DFT results

Sr2HfMnO6 [P4/mmm, tetragonal], ε = -3% along [001], all other strain components zero by PBEsol (remark: not the ground state) => largest spin moment on one atom 2.740 μB
In6Se5S, 2D sheet, uniaxial strain εxx = +2%, x ∥ shortest lattice vector by r2SCAN => lattice constant a 4.092 Å, lattice constant b 20.70 Å, mean distance to the nearest neighbour 2.621 Å, height between the outermost atoms 5.343 Å, shortest distance from In to its first shell of neighbours 2.536 Å, longest distance from In to its first shell of neighbours 2.800 Å
Cd4AlVO8 [P2/m, monoclinic] by LDA (remark: doubtful: it includes the strain energy of another functional's geometry) => formation energy -1.92 eV/atom
ordered AlAs0.2Sb0.8 [R3m, rhombohedral] by PBEsol => theoretical band gap 0.39 eV
Ru4Sn3Si [R3] by r2SCAN => volume 16.3 Å³/atom
AlMoGeN [P-6m2, hexagonal], pressurized to 1.5 GPa by rev-vdW-DF2 => volume 13.7 Å³/atom
Zn3S2Se [P3m1, trigonal], biaxially strained by -2.4% in the (11-20) plane by GW (G0W0@PBEsol) => theoretical band gap 2.35 eV
ordered Hf0.8Ti0.2B [Immm, orthorhombic] by PET-OMat-S (machine-learned potential) (remark: without LO-TO splitting) => highest zone-center phonon frequency 563 cm-1
KLaFeBiO6 [F-43m, cubic] by PW91 (remark: doubtful: it includes the strain energy of another functional's geometry) => formation energy -1.74 eV/atom
BiSbSe3 [C2/m, monoclinic] by LDA => volume 25.7 Å³/atom
TaW2ReSe8 [Pmm2, orthorhombic], ε_[001] = +1.6%, uniaxial by PBE+D3(BJ) => density of states within about 0.4 eV of the Fermi level 0.383 states/eV per atom, largest spin moment on one atom 0.001 μB, energy relative to the unstrained cell 2.388 meV/atom, uniaxial stress, positive in tension 2.365 GPa
HfSnSe4 [P-3m1, trigonal], biaxially strained by +1.6% in the (0001) plane by MACE-MPA-0+D3(BJ) (machine-learned potential) => energy relative to the unstrained cell 4.968 meV/atom, mean in-plane stress, positive in tension 1.904 GPa
HfN [P63/mmc, hexagonal], ε_[0001] = +1.2%, uniaxial by r2SCAN => density of states within about 0.2 eV of the Fermi level 0.261 states/eV per atom, energy relative to the unstrained cell 2.795 meV/atom, uniaxial stress, positive in tension 6.577 GPa
La3AlC [Pm-3m] by PBE => theoretical band gap 0.00 eV
KLaZr2O6 [P4/mmm, tetragonal] by PBEsol+U => shear modulus (Hill average) 86.34 GPa, Young's modulus (Hill average) 220.9 GPa, elastic constant C11 309.9 GPa, elastic constant C12 69.57 GPa, elastic constant C13 100.6 GPa
rock-salt SnSe [Fm-3m], +2.4% biaxial strain in the (110) plane by PBE => theoretical band gap 0.00 eV; vs measured: unstrained SnSe (orthorhombic Pnma layered): band gap = 0.86 eV (300 K, earlier reports)
ordered In0.5Al0.5P [P3m1, trigonal], cell parameters taken from InAlAs2 by r2SCAN => mean distance to the nearest neighbour 2.498 Å, mean distance from the P site to its 4 nearest neighbours 2.552 Å
Ac2ZnSn [Fm-3m, cubic] by r2SCAN => density of states within about 0.2 eV of the Fermi level 0.777 states/eV per atom, mean Fermi velocity 4.053 10⁵ m/s
ZrTaSi2 [R-3m, rhombohedral] by SCAN => formation energy -0.36 eV/atom
WSe3 [Pm-3m] by rev-vdW-DF2 => volume 30.2 Å³/atom
cubic CsPbF3, biaxially strained by +1.5% in the (001) plane by HSE06@PBE => theoretical band gap 3.75 eV
SrCa2F6 [I4/mmm, tetragonal], biaxially strained by +2% in the (001) plane by PBE => static dielectric constant 10.0
Mg2SnSe6S, sheet by GLLB-SC => mean electron effective mass 0.62 m_e
IrCo2 [P-3m1, trigonal] by MACE-MPA-0 (machine-learned potential) (remark: not the ground state) => shear modulus (Hill average) 137.0 GPa, Young's modulus (Hill average) 349.3 GPa, elastic constant C11 492.4 GPa, elastic constant C12 178.5 GPa, elastic constant C13 135.7 GPa, elastic constant C33 445.0 GPa